Calculated properties

1. bcc Nb(110) on orthorhombic BaB2Se6(001): r2SCAN+rVV10 shortest interatomic distance across the interface 2.53 Å, dipole-induced potential shift at the interface 0.710 eV
2. hexagonal Ru(0001) on cubic MgSe(100), fit 2: r2SCAN+rVV10 (remark: this method failed a lab check: work of separation) work of separation (WoS) 1.50 J/m2
3. fcc Au(111) contact on orthorhombic Tl2BeF4(100): r2SCAN+rVV10 with HSE06 band edges (remark: this method failed a lab check: a barrier's change between two metals on one substrate) electron Schottky barrier 2.68 eV, hole Schottky barrier 2.38 eV
4. In(101) on TaN(110) (rock salt structure): r2SCAN+rVV10 interfacial distance 2.21 Å
5. triclinic HfZrO4(101) [baddeleyite (-101)] on hexagonal ZnO(10-10): r2SCAN+rVV10 work of separation (WoS) 1.86 J/m2, shortest interatomic distance across the interface 1.98 Å, dipole-induced potential shift at the interface 0.396 eV
6. monoclinic Y2Si2O7(110) on rhombohedral CaPtF6(10-11): r2SCAN+rVV10 work of separation (WoS) 0.997 J/m2, shortest interatomic distance across the interface 2.25 Å, dipole-induced potential shift at the interface 0.524 eV
7. tetragonal Sn(110) on tetragonal Hf2Si(211), fit 4: r2SCAN+rVV10 work of separation (WoS) 2.34 J/m2, shortest interatomic distance across the interface 2.65 Å, work function of Sn minus that of Hf2Si 0.331 eV
8. tetragonal HgCdTe2(112) [zincblende (110)] on orthorhombic CaSc2O4(001), fit 2: r2SCAN+rVV10 work of separation (WoS) 0.618 J/m2, shortest interatomic distance across the interface 2.20 Å, dipole-induced potential shift at the interface 0.533 eV
9. Ag2InGaSe4 (I-4): DD-r2SCANH with spin-orbit coupling calculated electronic band gap 1.26 eV [measured: AgGa0.5In0.5Se2 (alloy, I-42d): band gap = 1.4 eV (optical transmission edge)]
10. SnSe2 on phosphorene: r2SCAN+rVV10 with HSE06 band edges (remark: unreliable, as it has next to no gap) band offset CBM(SnSe2) − CBM(phosphorene) -1.08 eV
11. orthorhombic BaI2(001) on orthorhombic Bi2TeO6(110): r2SCAN+rVV10 work of separation (WoS) 0.722 J/m2, shortest interatomic distance across the interface 2.61 Å, dipole-induced potential shift at the interface -0.553 eV
12. Fm-3m Be2C(111) on F-43m InP(111)B: r2SCAN+rVV10 with HSE06 band edges band offset VBM(Be2C) − VBM(InP) 0.448 eV, band offset CBM(Be2C) − CBM(InP) 0.976 eV
13. YAs/InGaAs2(110): r2SCAN with HSE06 band edges (remark: this method failed a lab check: a barrier's change between two contacts on one III–V crystal; this method failed a lab check: a barrier's change between two nitrides or other such compounds on Si or Ge) electron Schottky barrier 0.147 eV, hole Schottky barrier 0.372 eV
14. R-3c AlF3(10-14) on F-43m CdS(110): r2SCAN+rVV10 work of separation (WoS) 0.683 J/m2, shortest interatomic distance across the interface 2.23 Å, dipole-induced potential shift at the interface 2.07 eV
15. Rh3Ir2 (P21/m): DFT-r2SCAN volumetric mass density 16.56 g/cm^3, E_compound − E_competing phases 3 meV/atom, energy of cohesion 6.14 eV/atom, total density of states (TDOS) at EF 1.10 per eV per atom
16. bilayer with HfS3 on top of PbI2: r2SCAN+rVV10 interlayer binding energy 11.7 meV Å⁻², interlayer distance 3.55 Å, interface dipole (ID) 0.00413 eV
17. Cu3Hf on amorphous ZrO2: DFT-r2SCAN (remark: a learned potential made the glass) vacuum work function of the separated metal slab 3.88 eV, unrelaxed W_sep 2.52 J/m2
18. BiNb on a-ZrO2: DFT-r2SCAN (remark: a learned potential made the glass; this method failed a lab check: effective work function on HfO₂) effective metal work function 4.36 eV
19. tetragonal SrO2(001) on SiO2(001) (P41212): r2SCAN+rVV10 shortest interatomic distance across the interface 1.75 Å, dipole-induced potential shift at the interface -3.68 eV
20. bcc W(110) contact on tetragonal CuInSe2(101): r2SCAN+rVV10 with HSE06 band edges (remark: this method failed a lab check: a barrier's change between two metals on one substrate) electron Schottky barrier 8.37e-05 eV, hole Schottky barrier 0.741 eV
21. monolayer WS2 on Ta(110): r2SCAN+rVV10 unrelaxed work of adhesion 1.65 J/m2, interlayer distance 2.41 Å, contact work function 4.92 eV, vacuum level shift on adding the 2D layer -0.289 eV
22. 1T-NbTe2, ISPIN = 1: r2SCAN+rVV10 mean atomic volume 27.2 Å³ per atom [measured: NbTe2 (C2/m): volume = 26.20 Å³/atom (diffraction)]
23. tetragonal Ti5Si4(101) contact on γ-AgI(110): r2SCAN+rVV10 with HSE06 band edges (remark: this method failed a lab check: a barrier's change between two metals on one substrate) electron Schottky barrier 0.633 eV, hole Schottky barrier 1.64 eV
24. P31c Si3N4(10-10) on Ia-3 La2O3(110): r2SCAN+rVV10 with HSE06 band edges band offset VBM(Si3N4) − VBM(La2O3) 1.38 eV, band offset CBM(Si3N4) − CBM(La2O3) 2.61 eV